Computed values

According to DFT-PBEsol, neutral interstitial O (Oᵢ) in Y₂ZnMnO₆ (C2/m) (40-atom supercell) (remark: doubtful) has a theoretical widest gap in the density of states around EF of 1.079 eV. According to hybrid DFT (HSE06), Ge substituting for In in AgInSSe (I212121) (1 in 8) has a theoretical widest gap in the density of states around EF of 0.813 eV and a theoretical energy gap between occupied and unoccupied states of 0.000 eV. At the DFT (r2SCAN) level, a neutral He interstitial defect (Heᵢ) in Cs₂MgPb (Cmcm) (32-atom supercell) shows a theoretical widest gap in the density of states around EF of 0.383 eV and a theoretical energy gap between occupied and unoccupied states of 0.383 eV. According to B3LYP, ordered GaTe₀.₅Se₀.₅ (P1̄) has a theoretical widest gap in the density of states around EF of 1.287 eV and a theoretical energy gap between occupied and unoccupied states of 1.287 eV. Experiment gives GaTe0.5Se0.5 (alloy, monoclinic, C2/m) a band gap of 1.8 eV (nanostructure, photoluminescence).